DFT results

LaTlLi2O4 (I-42m) by r²SCAN → volume 13.0 Å³/atom
ZrBi (Cmcm) by GGA-PBE → volume 25.5 Å³/atom; vs expt.: volume 24.80 Å³/atom (293 K, diffraction)
NbFeCu2S4 (P-42m) by GGA-PBE → volume 21.2 Å³/atom
Ag2Na5F8 (Immm) by r²SCAN → volume 13.4 Å³/atom
MnBF5 (I-4) by r2SCAN+U → volume 12.1 Å³/atom
Cs3Bi2Br9 (R32) by r2SCAN+rVV10 → volume 41.3 Å³/atom; vs expt.: Cs3Bi2Br9 (P-3m1): volume 38.79 Å³/atom (diffraction)
TiMo2Sn (Ama2), no spin by r²SCAN → volume 16.7 Å³/atom
WAs2 (C2/m) by r2SCAN+rVV10 → volume 16.9 Å³/atom
Pt3Hf3Sb4 (I-43d) by r²SCAN → volume 20.8 Å³/atom
Nb4MnN5 (Cm) by r²SCAN → volume 10.6 Å³/atom
Ni4Li3O8 (C2/m) by r2SCAN+U → volume 8.8 Å³/atom
Cd2TaO6B (Cmcm) by r²SCAN → volume 12.3 Å³/atom